According to r2SCAN, YCuSi (P4/nmm) has a crystallographic density Dx of 5.451 g cm⁻³, a mean nearest-neighbor separation of 2.636 angstrom, a unit-cell parameter a of 4.086 angstrom, a c-axis lattice parameter of 6.587 angstrom and an average nearest-neighbor distance at the 4-coordinate Cu site of 2.497 angstrom.
According to r2SCAN, Ti3Zn2Al (P4/mmm) has a crystallographic density Dx of 5.397 g cm⁻³, a mean nearest-neighbor separation of 2.778 angstrom, a unit-cell parameter a of 2.817 angstrom, a c-axis lattice parameter of 11.69 angstrom and an average nearest-neighbor distance at the 12-coordinate Al site of 2.814 angstrom.
At the r2SCAN level, Ti6Si2P (P-62m) shows a crystallographic density Dx of 4.518 g cm⁻³, a mean nearest-neighbor separation of 2.554 angstrom, a unit-cell parameter a of 6.778 angstrom, a c-axis lattice parameter of 3.458 angstrom and an average nearest-neighbor distance at the 9-coordinate Si site of 2.653 angstrom.
At the r2SCAN level, TlPbGaBr6 (P3) shows a crystallographic density Dx of 5.430 g cm⁻³, a mean nearest-neighbor separation of 2.678 angstrom, a unit-cell parameter a of 7.259 angstrom, a c-axis lattice parameter of 6.437 angstrom and an average distance from the Br site to its first coordination shell of 2.561 angstrom.
According to r2SCAN, SrAu2O4 (I41/a) has a crystallographic density Dx of 9.216 g cm⁻³, a mean nearest-neighbor separation of 2.093 angstrom, a unit-cell parameter a of 6.212 angstrom, a c-axis lattice parameter of 10.19 angstrom and an average nearest-neighbor distance at the 8-coordinate Sr site of 2.623 angstrom. When SrAu2O4 (I41/a) is measured, a = 6.182, c = 10.17 Å (diffraction).
According to r2SCAN, WMoIrRh (Pmmm) has a crystallographic density Dx of 16.25 g cm⁻³, a mean nearest-neighbor separation of 2.745 angstrom, a unit-cell parameter a of 3.877 angstrom, a b of 3.888 angstrom, a c-axis lattice parameter of 3.897 angstrom and an average nearest-neighbor distance at the 12-coordinate Rh site of 2.749 angstrom.
According to r2SCAN, LiMgN3O6 (R3m) has a crystallographic density Dx of 2.288 g cm⁻³, a mean nearest-neighbor separation of 1.389 angstrom, a unit-cell parameter a of 8.022 angstrom, a c-axis lattice parameter of 6.612 angstrom and an average nearest-neighbor distance at the 12-coordinate Li site of 2.659 angstrom.
At the r2SCAN level, strontium monoaluminate (SrAl2O4) (P21/m) shows a crystallographic density Dx of 4.395 g cm⁻³, a mean nearest-neighbor separation of 1.971 angstrom, a unit-cell parameter a of 5.623 angstrom, a b of 3.833 angstrom, a c-axis lattice parameter of 7.346 angstrom and an angle between the a and c axes of the conventional cell of 101.1 degrees.
According to r2SCAN, ZrPtZn2 (F-43m) has a crystallographic density Dx of 10.73 g cm⁻³, a mean nearest-neighbor separation of 2.757 angstrom, a unit-cell parameter a of 6.368 angstrom and an average nearest-neighbor distance at the 8-coordinate Pt site of 2.757 angstrom.
At the r2SCAN level, Ti3Ru (Fm-3m) shows a crystallographic density Dx of 6.459 g cm⁻³, a mean nearest-neighbor separation of 2.734 angstrom, a unit-cell parameter a of 6.313 angstrom and a min. NN distance for Ru of 2.734 angstrom.
According to r2SCAN, YScSn2 (Amm2) has a crystallographic density Dx of 5.986 g cm⁻³, a mean nearest-neighbor separation of 3.012 angstrom, a unit-cell parameter a of 4.218 angstrom, a b of 4.384 angstrom, a c-axis lattice parameter of 11.14 angstrom and an average nearest-neighbor distance at the 9-coordinate Sn site of 3.113 angstrom.
According to r2SCAN, HfSc2Cu3Al6 (C2/m) has a crystallographic density Dx of 5.366 g cm⁻³, a mean nearest-neighbor separation of 2.817 angstrom, a unit-cell parameter a of 9.775 angstrom, a b of 5.665 angstrom, a c-axis lattice parameter of 6.940 angstrom and an angle between the a and c axes of the conventional cell of 90.01 degrees.
According to r2SCAN, ZnSc2SeTe3 (P1) has a crystallographic density Dx of 4.361 g cm⁻³, a mean nearest-neighbor separation of 2.592 angstrom, a unit-cell parameter a of 6.059 angstrom, a b of 6.226 angstrom, a c-axis lattice parameter of 7.557 angstrom and an average nearest-neighbor distance at the 4-coordinate Zn site of 2.624 angstrom.
At the r2SCAN level, potassium metatantalate (KTaO3) (Pm-3m) (-0.75% biaxial strain in the (110) plane) shows a crystallographic density Dx of 7.047 g cm⁻³, a mean nearest-neighbor separation of 2.152 angstrom, a shortest Ta–X distance (X in the first shell) of 1.983 angstrom, a longest Ta bond length in the first coordination shell of 1.995 angstrom and a strain perpendicular to the (110) plane of 0.496 %. Experimentally, unstrained KTaO3 (cubic, Pm-3m) has a density of 7.015 g/cm³ (single crystal).
According to r2SCAN, NiPd2Zn (Fm-3m) has a crystallographic density Dx of 10.45 g cm⁻³, a mean nearest-neighbor separation of 2.590 angstrom, a unit-cell parameter a of 5.982 angstrom and an average nearest-neighbor distance at the 8-coordinate Pd site of 2.590 angstrom.
At the r2SCAN level, YCuAu2 (P4/mmm) shows a crystallographic density Dx of 11.90 g cm⁻³, a mean nearest-neighbor separation of 2.964 angstrom, a unit-cell parameter a of 4.354 angstrom, a c-axis lattice parameter of 4.022 angstrom and an average nearest-neighbor distance at the 12-coordinate Cu site of 3.002 angstrom.
At the r2SCAN level, HfTi2Ga3 (P-3m1) shows a crystallographic density Dx of 8.028 g cm⁻³, a mean nearest-neighbor separation of 2.689 angstrom, a unit-cell parameter a of 4.582 angstrom, a c-axis lattice parameter of 5.499 angstrom and an average distance from the Ga site to its first coordination shell of 2.987 angstrom.
According to HSE06, BaCaPF (P4/nmm) has a crystallographic density Dx of 3.637 g cm⁻³, a mean nearest-neighbor separation of 2.760 angstrom, a unit-cell parameter a of 4.664 angstrom, a c-axis lattice parameter of 9.545 angstrom and an average nearest-neighbor distance at the 4-coordinate P site of 2.840 angstrom.
At the r2SCAN level, Ti3VC3N (R3m) shows a crystallographic density Dx of 5.267 g cm⁻³, a mean nearest-neighbor separation of 2.113 angstrom, a unit-cell parameter a of 3.013 angstrom, a c-axis lattice parameter of 29.42 angstrom and an average nearest-neighbor distance at the 6-coordinate V site of 2.099 angstrom.
At the r2SCAN level, Hf6CdAg5 (Cmm2) shows a crystallographic density Dx of 12.17 g cm⁻³, a mean nearest-neighbor separation of 2.881 angstrom, a unit-cell parameter a of 4.837 angstrom, a b of 14.52 angstrom, a c-axis lattice parameter of 6.694 angstrom and an average nearest-neighbor distance at the 14-coordinate Cd site of 3.119 angstrom.
At the r2SCAN level, niobium monotelluride (NbTe) (P63/mmc) shows a crystallographic density Dx of 8.442 g cm⁻³, a mean nearest-neighbor separation of 2.815 angstrom, a unit-cell parameter a of 3.686 angstrom, a c-axis lattice parameter of 7.372 angstrom and an average nearest-neighbor distance at the 6-coordinate Te site of 2.815 angstrom.
According to r2SCAN, Ni4MgSb (C2/m) has a crystallographic density Dx of 8.190 g cm⁻³, a mean nearest-neighbor separation of 2.545 angstrom, a unit-cell parameter a of 4.311 angstrom, a b of 8.361 angstrom, a c-axis lattice parameter of 4.326 angstrom and an angle between the a and c axes of the conventional cell of 98.00 degrees.
At the r2SCAN level, Al4NP3 (P3m1) shows a crystallographic density Dx of 2.503 g cm⁻³, a mean nearest-neighbor separation of 2.182 angstrom, a unit-cell parameter a of 3.688 angstrom, a c-axis lattice parameter of 12.10 angstrom and an average distance from the Al site to its first coordination shell of 2.256 angstrom.
According to r2SCAN, NbMo2 (P4/nmm) has a crystallographic density Dx of 9.624 g cm⁻³, a mean nearest-neighbor separation of 2.748 angstrom, a unit-cell parameter a of 3.188 angstrom, a c-axis lattice parameter of 9.671 angstrom and an average nearest-neighbor distance at the 14-coordinate Nb site of 2.985 angstrom.
According to PBEsol, FeAuNi (I4mm) has a crystallographic density Dx of 13.24 g cm⁻³, a mean nearest-neighbor separation of 2.519 angstrom, a unit-cell parameter a of 2.689 angstrom, a c-axis lattice parameter of 10.80 angstrom and an average nearest-neighbor distance at the 12-coordinate Au site of 2.708 angstrom.
According to PBEsol, Hf4CoPd (P4/mmm) has a crystallographic density Dx of 13.56 g cm⁻³, a mean nearest-neighbor separation of 2.788 angstrom, a unit-cell parameter a of 3.177 angstrom, a c-axis lattice parameter of 10.67 angstrom and an average distance from the Hf site to its first coordination shell of 3.042 angstrom.
At the r2SCAN level, MgHgZnSe3 (Pmm2) shows a crystallographic density Dx of 5.600 g cm⁻³, a mean nearest-neighbor separation of 2.537 angstrom, a unit-cell parameter a of 4.176 angstrom, a b of 4.183 angstrom, a c-axis lattice parameter of 17.90 angstrom and an average nearest-neighbor distance at the 4-coordinate Se site of 2.570 angstrom.
According to HSE06+D3, C4BiSbO6 (Cm) has a crystallographic density Dx of 4.718 g cm⁻³, a mean nearest-neighbor separation of 1.512 angstrom, a unit-cell parameter a of 10.10 angstrom, a b of 7.795 angstrom, a c-axis lattice parameter of 4.260 angstrom and an angle between the a and c axes of the conventional cell of 94.43 degrees.
According to r2SCAN, Ti5MoC3N3 (P3m1) has a crystallographic density Dx of 5.801 g cm⁻³, a mean nearest-neighbor separation of 2.130 angstrom, a unit-cell parameter a of 3.022 angstrom, a c-axis lattice parameter of 14.96 angstrom and an average nearest-neighbor distance at the 6-coordinate Mo site of 2.178 angstrom.
At the r2SCAN level, VPd2Ag (P4/mmm) shows a crystallographic density Dx of 10.27 g cm⁻³, a mean nearest-neighbor separation of 2.678 angstrom, a unit-cell parameter a of 2.785 angstrom, a c-axis lattice parameter of 7.752 angstrom and an average nearest-neighbor distance at the 12-coordinate Ag site of 2.854 angstrom.
At the r2SCAN level, Pt2Zn2Ga (P-3m1) shows a crystallographic density Dx of 12.14 g cm⁻³, a mean nearest-neighbor separation of 2.531 angstrom, a unit-cell parameter a of 4.205 angstrom, a c-axis lattice parameter of 5.277 angstrom and an average nearest-neighbor distance at the 6-coordinate Ga site of 2.559 angstrom.
According to r2SCAN, Sn2GePb2 (R-3m) has a crystallographic density Dx of 6.831 g cm⁻³, a mean nearest-neighbor separation of 2.801 angstrom, a unit-cell parameter a of 4.590 angstrom, a c-axis lattice parameter of 57.90 angstrom and an average nearest-neighbor distance at the 4-coordinate Pb site of 2.911 angstrom.